WV3Si3Ge (Pm) by PET-OMat-S (machine-learned potential) → bulk elastic modulus 167 GPa
Ta2PtAl3 (R-3m) by HSE06 → formation enthalpy -0.7 eV/atom
Ga3AlAsSb3 (P3m1), under uniaxial strain of -3% in the [11-20] direction, other dimensions fixed by HSE06 → energy difference ΔE with respect to the unstrained lattice 8.690 meV atom⁻¹, axial stress under uniaxial loading (tensile positive) -3.476 GPa
TaPt2 (Cmcm) by r2SCAN+SOC → formation enthalpy -0.8 eV/atom
Ag8Al (I4/mmm), (110) in-plane biaxial strain of +3%, no out-of-plane cell relaxation by PBEsol → electronic density of states near the Fermi level (within about 0.2 eV) 0.288 states/eV per atom, energy difference ΔE with respect to the unstrained lattice 21.33 meV atom⁻¹, half-trace of the in-plane stress tensor (compression negative) 6.351 GPa
ScAuCu (Cmcm) by r2SCAN+rVV10 → theoretical E_gap 0.0 eV
Cs2HgSiSe4 (I-42m) by HISS (remark: doubtful) → direction-averaged hole mass m_h (harmonic mean) 0.869 m_e
Fr3CsBr4F4 (Amm2) by PET-MAD-S 1.6 (machine-learned potential) → VRH shear modulus G 8.63 GPa, polycrystalline Young's modulus (Hill) 23.19 GPa, Poisson's ratio (Voigt–Reuss–Hill average) 0.343, polycrystalline longitudinal sound velocity 2.632 km s⁻¹, transverse elastic wave velocity in the polycrystal 1.286 km s⁻¹, θ_D from elastic constants 135.8 K
Nb3Ti2Mo4 (P-3m1) by r2SCAN (remark: doubtful) → electronic density of states near the Fermi level (within about 0.2 eV) 0.995 states/eV per atom
ordered Sn0.25Si0.25Ge0.5 (P-4m2), biaxial ε_∥ = -2.25%, (001) plane by r2SCAN → lattice constant a 4.018 Å, c-axis length 5.955 Å, theoretical density 5.043 g/cm3, average nearest-neighbor distance ⟨d_NN⟩ 2.460 Å, shortest center-to-vertex distance in the Si coordination polyhedron 2.417 Å, maximum distance from Si to its first-shell neighbors 2.417 Å
KO8 (I4mm) by r2SCAN+D4 → electronic density of states near the Fermi level (within about 0.2 eV) 0.384 states/eV per atom
MgTlO6Cl (P312) by HSE06 (remark: without LO-TO splitting) → maximum zone-center phonon frequency (no LO-TO splitting) 734 cm^-1
Ge7C (Amm2) by PET-OMat-S (machine-learned potential) (remark: without LO-TO splitting) → maximum zone-center phonon frequency (no LO-TO splitting) 520 cm^-1
PdGeS4 (P2/m) by vdW-DF-cx → formation enthalpy -0.4 eV/atom
CaCu2P2 (I4/mmm) by PBEsol+SOC → electronic density of states near the Fermi level (within about 0.2 eV) 0.328 states/eV per atom
ordered Sn0.375Si0.625 (P-43m) by vdW-DF-cx → direction-averaged hole mass m_h (harmonic mean) 0.152 m_e, VRH shear modulus G 39.75 GPa, polycrystalline Young's modulus (Hill) 99.64 GPa, C11 105.8 GPa, C12 48.04 GPa
Al2B2PAs3 (Cm) by MACE-MPA-0 (machine-learned potential) → V/N 18 Å³ per atom
TaS (P63/mmc) by r2SCAN → lattice constant a 3.249 Å, c-axis length 6.693 Å, theoretical density 11.56 g/cm3, average nearest-neighbor distance ⟨d_NN⟩ 2.514 Å [experiment: TaS (phase not stated): density 9.2 g/cm³]
SrNbO3 (R-3c) by mBEEF (remark: doubtful: it includes the strain energy of another functional's geometry) → total-energy difference E − E_I4/mcm 0.22 meV atom⁻¹
HgZn7S6Te2 (P3m1) by PBEsol → V/N 22 Å³ per atom
NaBaLaBr6 (P3) by PBEsol (remark: doubtful) → direction-averaged hole mass m_h (harmonic mean) 0.810 m_e
MgAgInSn (P3m1) by PET-MAD-S 1.6 (machine-learned potential) → V/N 25 Å³ per atom
NbPt (P4/mmm) by r2SCAN → bulk elastic modulus 250 GPa
Ca3SiO (Imma), [010] axis strained uniaxially by -1.2% by r2SCAN+D4 → theoretical E_gap 0.2 eV [experiment: unstrained Ca3SiO (Imma): band gap 0.87 eV (powder, diffuse reflectance)]
Cs2AuI (R-3m) by SevenNet-0 (machine-learned potential) → V/N 56 Å³ per atom
TaTiN2 (Pmn21) by PET-MAD-S 1.6 (machine-learned potential) (remark: without LO-TO splitting) → maximum zone-center phonon frequency (no LO-TO splitting) 657 cm^-1
Ta4Pt3 (P6/mmm) by r2SCAN → phonon-limited in-plane resistivity ρ_ab at 300 K 45.23 micro-ohm cm, phonon-limited resistivity along the c axis at 300 K 19.79 micro-ohm cm, electron-phonon coupling parameter 0.581, 300 K electron mean free path 4.036 nm
Ca2AlBiO6 (I4/m) by HSE06 (remark: doubtful) → direction-averaged hole mass m_h (harmonic mean) 1.647 m_e
Zn2PbGeP4 (I-4) by r2SCAN → formation enthalpy -0.2 eV/atom
Cu2Al2Te3Se (C2) by HSE06 → theoretical E_gap 2.1 eV
KCdP (P4/nmm) by PBEsol → C33 48.36 GPa, C44 14.91 GPa, Poisson's ratio (Voigt–Reuss–Hill average) 0.254, polycrystalline longitudinal sound velocity 3.834 km s⁻¹, transverse elastic wave velocity in the polycrystal 2.203 km s⁻¹, θ_D from elastic constants 249.0 K
Cd2Y6Ga3Si (I4mm) by HSE12+SOC → electronic density of states near the Fermi level (within about 0.4 eV) 0.398 states/eV per atom